Computed values

formula & symmetry & system & expt. & theory & remark & result \\
\hline
TaNbC2 & Cm & -1.5% uniaxial strain along [100] & - & PBE & - & N(E) within ~0.4 eV of E_F 0.334 states/eV per atom; energy relative to the unstrained structure 3.682 meV per atom; axial stress under uniaxial loading (tensile positive) -6.955 GPa \\
SnSi7C4Ge4 & No. 156 & +1.6% (0001) biaxial strain & - & PBEsol & - & N(E) within ~0.4 eV of E_F 0.120 states/eV per atom; energy relative to the unstrained structure 4.938 meV per atom; average in-plane stress (tensile positive) 3.317 GPa \\
Cu3LaBa2O7 & No. 47 & +1.5% (001) biaxial strain & - & r²SCAN & doubtful & N(E) within ~0.4 eV of E_F 0.318 states/eV per atom; energy relative to the unstrained structure 4.706 meV per atom \\
MgMn6Sn6 & P6/mmm & - & - & r²SCAN & doubtful: the average over energy may be far from the value at the Fermi level itself, and can even change the other way & N(E) within ~0.4 eV of E_F 0.520 states/eV per atom; spin polarization P close to the Fermi level -10.68 % \\
W3ZrHf4C8 & No. 8 & -2.4% (001) biaxial strain & - & r²SCAN & - & N(E) within ~0.4 eV of E_F 0.246 states/eV per atom \\
spinel Cr2FeS4 & - & at a pressure of 8 GPa & Cr2FeS4 (Fd-3m): ordered moment 4.2 μB (for Fe, at 4.2 K, by neutron diffraction, on a powder) & vdW-DF-cx & - & N(E) within ~0.4 eV of E_F 0.520 states/eV per atom; spin polarization P close to the Fermi level 74.72 %; maximum site-projected spin moment 2.729 μB \\
Ni4Pt3Fe5 & No. 6 & (001) plane strained biaxially by +2.4%, remaining dimensions unchanged & - & PBEsol & - & N(E) within ~0.4 eV of E_F 0.990 states/eV per atom; spin polarization P close to the Fermi level -44.77 %; maximum site-projected spin moment 2.911 μB; energy relative to the unstrained structure 20.27 meV per atom; average in-plane stress (tensile positive) 10.56 GPa \\
MnCoLi6N4 & No. 23 & -0.75% (001) biaxial strain & - & r2SCAN+rVV10 & doubtful & N(E) within ~0.4 eV of E_F 0.394 states/eV per atom \\
Al6VY & No. 63 & Amm2 ordered phase, 100% dissimilar pairs & - & PBEsol & - & N(E) within ~0.4 eV of E_F 0.433 states/eV per atom; total-energy difference E − E(ordered I4mm) 52.47 meV per atom \\
W3Al & No. 166 & - & - & MS2 & - & N(E) within ~0.4 eV of E_F 0.543 states/eV per atom \\
LaAl2B & P6222 & +2% uniaxial strain along [11-20] & - & PBEsol & - & N(E) within ~0.4 eV of E_F 0.484 states/eV per atom \\
Co2MoVSi2 & No. 31 & -0.75% (001) biaxial strain & - & PBEsol & - & N(E) within ~0.4 eV of E_F 0.729 states/eV per atom; energy relative to the unstrained structure 1.845 meV per atom; average in-plane stress (tensile positive) -3.324 GPa \\